crystal  space group  case  method  remark  result  experiment
HfGeSe3  Pnma, orthorhombic  -  DFT-HSE06  -  calculated band gap 1.31 eV  -
Ba3SrNb2O9  P6_3/m, hexagonal  Sr_i  the study of a defect in DD-RSH-CAM (with r2SCAN's lattice and size correction)  -  defect's donor level by DD-RSH-CAM, below the conduction-band bottom 2.35 eV  -
In2GeSe  I-42d  -  r2SCAN with spin-orbit coupling  -  split-off energy of the valence edge in r2SCAN 0.242 eV; spin splitting at the valence edge in r2SCAN 4 meV; spin splitting at the conduction edge in r2SCAN 0.000 meV; linear coefficient of the conduction edge's spin splitting in r2SCAN 0.81 eV Å; share of Rashba's pattern in the conduction edge's spins in r2SCAN 0.00 %  -
Dy2S3  Pnma  -  HSE06 with spin-orbit coupling where it matters, averaged at 300 K, over all directions  without spin-orbit coupling  mean hole mass in HSE06 0.69 mₑ  -
FeAl  P4/mmm, tetragonal  -  DFT-r2SCAN  -  volume 12.6 Å³/atom  FeAl (Pm-3m): volume 12.32 Å³/atom (diffraction)
InSbS3  Pnma, orthorhombic  -  the study of doping limits (r2SCAN, against HSE06's band edges)  -  n-type doping limit below the conduction-band bottom 0.258 eV; p-type doping limit above the valence-band top 0.80 eV  -
SiAs4Se8(110) surface  F-43m, cubic  -  r2SCAN+rVV10  perhaps lowered by a distortion  surface energy 0.27 J/m2  -
Li6Ag2Sn  R-3m  -  DFT-PBEsol  -  energy of formation -0.27 eV/atom  -
Sr4Ta3O10  I4/mmm, tetragonal  -  DFT-r2SCAN  -  bulk modulus 172 GPa  -
CaSe2O6  P21/c  -  DFT-HSE06  -  calculated least direct gap 5.40 eV; density 3.14 g/cm³; energy above competing phases 34 meV/atom  -
PrPdSn(201) surface  Pnma, orthorhombic  -  DFT-r2SCAN  -  surface energy 1.07 J/m2  -
Rh3Sn(001) surface  Pm-3m, cubic  -  DFT-r2SCAN  -  surface energy 1.86 J/m2  -